1. A15 GaV₃: PBE+D3 unit-cell parameter a 4.716 Å; vs observed: a = 4.821 Å (SiCr3 type)
2. AgI₃O₉Pd (space group P-1), based on the r2SCAN crystal structure: G0W0 from r²SCAN calculated band gap 3.5 eV
3. phenakite-type BeF₄Li₂: rev-vdW-DF2 E_f -3.2 eV/atom; vs observed: formation enthalpy = -543.4 kcal/mol (298 K)
4. rock-salt KCl (space group Fm-3m): RPBE shear modulus of a randomly oriented polycrystal 7.83 GPa, E (polycrystalline average) 19.5 GPa, orientation-averaged Poisson's ratio 0.247, elastic stiffness coefficient c11 26.4 GPa, elastic stiffness coefficient c12 6.1 GPa, elastic stiffness coefficient c13 6.1 GPa; vs observed: shear modulus = 9.44 GPa (rock salt, 295 K, Hill average from single-crystal elastic constants, ultrasonic pulse), Young's modulus = 23 GPa (polycrystal, 298 K), Poisson's ratio = 0.277 (isotropic average of measured elastic constants), C11 = 40.69 GPa (cubic, single crystal, 298 K), C12 = 7.11 GPa (NaCl type, single crystal, 298 K, adiabatic)
5. Cl₅Pb₂Rb (space group P2₁/c): r²SCAN+D4 E_f -1.7 eV/atom
6. FeSb2O4 (space group P42/mbc): rVV10 unit-cell parameter a 8.628 Å, lattice constant c 5.959 Å; vs observed: a = 8.618, c = 5.923 Å (schafarzikite, synthetic)
7. alpha-Bi₂Te₃: MS2 P-wave velocity 2.07 km s⁻¹, speed of sound (shear) 1.31 km s⁻¹, Debye temperature (Θ_D) 121 K; vs observed: longitudinal speed of sound = 2.8 km/s (polycrystal, 300 K, resonant ultrasound), transverse speed of sound = 1.55 km/s (polycrystal, 300 K, resonant ultrasound), Debye temperature = 155 K (calorimetric, near 0 K, from T^3 law)
8. Ba₂O₁₅P₅Rb (space group Pc), based on the r2SCAN crystal structure: CAM-B3LYP calculated band gap 10.3 eV
9. H₂O₇Ti₃ (space group C2/m): vdW-DF3-opt2 E_f -2.6 eV/atom
10. malayaite (CaO₅SiSn): HSE06 high-frequency dielectric constant ε_∞ 3.09
11. CsErZnSe3 (space group Cmcm), on the r2SCAN+rVV10 structure: HISS (remark: 4f levels left out) calculated minimum direct band gap 3.51 eV; vs observed: optical gap = 2.56 eV (for the face normal to the 10.9 Å axis, at an unstated temperature, by optical absorption, on a single crystal)
12. kyawthuite (BiO₄Sb): r²SCAN0 unit-cell parameter a 11.991 Å, lattice parameter b 4.871 Å, lattice constant c 5.460 Å, beta 104.71 °; vs observed: b = 4.889 Å (powder XRD, on the paper's own axes)
13. rutile-type F₂Ni: r²SCAN+U calculated band gap 4.8 eV; vs observed: band gap = 9.0 eV
14. CoGa₃ (space group P4₂/mnm): PBE site-resolved spin magnetic moment of Co 0.00 Bohr magnetons
15. zinc-blende InSb (space group F-43m): r²SCAN0 unit-cell parameter a 6.502 Å; vs observed: a = 6.47 Å (zinc blende, principal phase of zone-levelled In-Sb-Te ingot, X-ray diffraction)
16. Bi4Ge3O12 (space group I-43d), on the r2SCAN+rVV10 structure: r²SCAN high-frequency dielectric constant ε_∞ 4.26; vs observed: electronic permittivity = 4.33 (at room temperature, by infrared reflectivity, on a single crystal)
17. tetragonal F₄LiLu: r²SCAN+D3 E_f -4.0 eV/atom
18. Co₂O₄Zn (space group Fd-3m), structure from r2SCAN with a Hubbard U correction: B3LYP calculated band gap 4.1 eV; vs observed: Co2O4Zn (Fd-3m): band gap = 1.3 eV (film, x-ray photoemission and absorption with optical spectroscopy)
19. hexagonal Sc3In (space group P63/mmc): vdW-DF-cx net magnetic moment μ 0.4 μB per atom; vs observed: saturation moment per atom = 0.05 μB
20. titanite-type CaO₅Si₂ (space group C2/c): PBE elastic stiffness coefficient c33 339 GPa, elastic stiffness coefficient c44 33.5 GPa, elastic stiffness coefficient c66 89.1 GPa
21. chalcopyrite As₂GeZn, based on the r2SCAN crystal structure: r²SCAN0 calculated minimum direct band gap 1.84 eV; vs observed: band gap = 1.15 eV (chalcopyrite, at Γ)
22. C₂GeTi₃ MAX phase: HSEsol unit-cell parameter a 3.050 Å, lattice constant c 17.649 Å; vs observed: a = 3.07, c = 17.76 Å
23. perovskite O₃TiY: r²SCAN+D3 bulk modulus B_0 199 GPa; vs observed: bulk modulus = 163 GPa (GdFeO3-type perovskite, isothermal, from high-pressure compression)
24. AlB2-type B₂Ta: r²SCAN0 Debye temperature (Θ_D) 678 K; vs observed: Debye temperature = 545 K
25. blue gold (AuIn₂): PBE0 Debye temperature (Θ_D) 172 K; vs observed: Debye temperature = 187 K
26. alpha-O₄SiZn₂: LDA unit-cell parameter a 13.795 Å, lattice constant c 9.170 Å; vs observed: a = 13.92, c = 9.33 Å (R-3)
27. W5Si3-type Cr₅Si₃: HSE06 volume 14 Å3/atom; vs observed: volume = 12.18 Å³/atom (diffraction)
28. Magnéli phase O₇Ti₄: vdW-DF2 net magnetic moment μ 0.1 μB per atom
29. dimorphite (As4S3) (space group Pnma): LDA E_f -0.1 eV/atom
30. α-Ta5Si3 (space group I4/mcm): r²SCAN+D3 unit-cell parameter a 6.501 Å, lattice constant c 11.801 Å; vs observed: a = 6.503, c = 11.849 Å (tetragonal, second form)
31. BCr (space group Cmcm): HSEsol E_f -0.2 eV/atom; vs observed: formation enthalpy = -75.31 kJ/mol (298 K)
32. GeP₄Rb₄Se₁₂ (space group Pca2₁), r2SCAN+rVV10 optimized structure: B3LYP (remark: it relaxed far from the starting structure) calculated band gap 2.5 eV; vs observed: GeP4Rb4Se12 (orthorhombic): band gap = 2.0 eV